First-principles data

HfCuGaAl (space group Pmmm) by HSE06 hybrid DFT => frequency of the lowest Γ-point optical mode (negative values denote imaginary frequencies) 97.13 cm⁻¹
tetragonal AgCa2Ga (space group P4/mmm) by r2SCAN+SOC => volume 24.6 Å³ per atom
monoclinic Bi3ScSe4Te2 (space group Cm) by mTASK => calculated direct band gap 1.621 eV
tetragonal Ca4Li2NPSe2 (space group I4/mmm) by HSE06 hybrid DFT (remark: doubtful: it includes the strain energy of another functional's geometry) => mixing enthalpy with respect to P4/mmm LiCa2NSe and P4/mmm LiCa2PSe -18.54 meV atom⁻¹
tetragonal GaGeMn (space group P4/nmm), (100) plane strained biaxially by -3.6%, remaining dimensions unchanged by DFT (PBEsol) => frequency of the lowest Γ-point optical mode (negative values denote imaginary frequencies) 104.2 cm⁻¹
trigonal Cu2MgSe2 (space group P-3m1) by SevenNet-0 (machine-learned potential) => Hill-averaged shear modulus GH 24.52 GPa, E_VRH 65.44 GPa, stiffness matrix element C11 93.58 GPa, stiffness matrix element C12 54.96 GPa, stiffness matrix element C13 44.70 GPa, stiffness matrix element C33 118.0 GPa
orthorhombic As2BaCu4 (space group Cmmm), -1.2% (100) biaxial strain by DFT (PBEsol) => frequency of the lowest Γ-point optical mode (negative values denote imaginary frequencies) 23.21 cm⁻¹
rhombohedral LuNaSSe (space group R-3m) by r2SCAN meta-GGA => frequency of the lowest Γ-point optical mode (negative values denote imaginary frequencies) 61.16 cm⁻¹, orientationally averaged electronic relative permittivity εr,∞ 5.325, zero-frequency electronic refractive index (directional average) 2.308, signed birefringence (nε − nω) -0.098
tetragonal cadmium gallium sulfide (space group P-42m) by DFT (PBEsol) => static dielectric constant κ 9.5; vs experiment: CdGa2S4 (I-4): static permittivity = 12.3 (in the basal plane, 300 K)
orthorhombic CuMoRh2 (space group Pmmm) by WC => mean density of states in a window of roughly ±0.2 eV centred on EF 0.632 states/eV per atom, mean Fermi velocity ⟨vF⟩ 5.122 10⁵ m/s
monoclinic Br4I2NbO2Ta (space group Cm), uniaxial strain ∥ [001]: +1.6%, transverse dimensions constant by HSE06+D3(BJ) => calculated energy gap 1.74 eV
tetragonal Al2InN4Y (space group I-4), +3% (001) biaxial strain by PBEsol on HSE06 bands+SOC => isotropically averaged electron mobility μe at 300 K 464.8 cm²/(V s), mean electron mobility in the plane of strain at 300 K 507.1 cm²/(V s), electron mobility perpendicular to the strained plane at 300 K 380.2 cm²/(V s)
Cd4S2SeTe (space group R3m) by r2SCAN0+SOC => volume 28.2 Å³ per atom
tetragonal CsI2Li (space group P4/nmm), uniaxial strain ∥ [001]: +3%, transverse dimensions constant by GAM => strain energy Es 1.926 meV atom⁻¹, uniaxial stress (+ tensile, − compressive) 0.542 GPa
rhombohedral CdCl3ISr (space group R3m) by DFT-LDA (remark: doubtful: it includes the strain energy of another functional's geometry) => E_f -1.70 eV/atom
hexagonal CRuTa (space group P-62m), lattice parameters set to ZrRuC values by LAK => mean density of states in a window of roughly ±0.2 eV centred on EF 0.543 states/eV per atom
MgCdO2 (space group Pmmn) by optB88-vdW (remark: without LO-TO splitting) => top zone-centre optical mode 507 cm⁻¹
NiAs-type BaO (space group P63/mmc) by mBEEF => volume 20.7 Å³ per atom
Pb6SSe5 (space group C2/m), +0.5% biaxial strain in the (100) plane by DFT (PBEsol) => frequency of the lowest Γ-point optical mode (negative values denote imaginary frequencies) 35.74 cm⁻¹
orthorhombic GaInS3 (space group Cmc21) by DD-r2SCANH => calculated energy gap 3.28 eV; vs experiment: GaInS3 (P61): band gap = 2.73 eV (imaging spectroscopic ellipsometry)
monoclinic HfN4Zr2 (space group Cm) by DSH+SOC => calculated energy gap 1.92 eV
monoclinic Br2Cl4PbRbSb (space group C2) by DFT (PBEsol) => CBM effective mass 0.70 m_e
ZrHfN2 (space group Pmmn) by r2SCAN meta-GGA => calculated density 10.45 g/cm³, avg. NN distance rNN 2.248 Å, a 3.216 Å, lattice parameter b 4.556 Å, cell length c 6.461 Å, mean distance d_avg of the 6 nearest atoms from the Hf site 2.255 Å
orthorhombic carborundum (space group Imm2), under 8 GPa pressure by DFT (PBEsol) => volume 10.8 Å³ per atom; vs experiment: SiC (R3m) at ambient pressure: volume = 10.33 Å³/atom (diffraction)